When NdB6 (Pm-3m) is measured, the formation enthalpy is -327 kJ/mol, or -0.484 eV per atom (at 298 K).
Task: estimate the r²SCAN+rVV10 result for neodymium hexaboride (NdB6) in Pm-3m, cubic.
Answer: E_form -0.5 eV per atom

Q: What does OFR2 give for thallium bismuth sulfide (TlBiS2) in R-3m, rhombohedral?
A: The E_form is -0.5 eV per atom.

In the lab, Zr2Co (I4/mcm) shows a formation enthalpy of -0.274 eV per atom (by direct synthesis calorimetry).
Q: What does r²SCAN0 give for Zr2Co in I4/mcm?
A: The E_form is -0.2 eV per atom.

When VAl3 (I4/mmm) is measured, the formation enthalpy is -111 kJ/mol (at 298 K, by calorimetry).
Q: What does AM05 give for D022 VAl3 in I4/mmm?
A: The E_form is -0.3 eV per atom.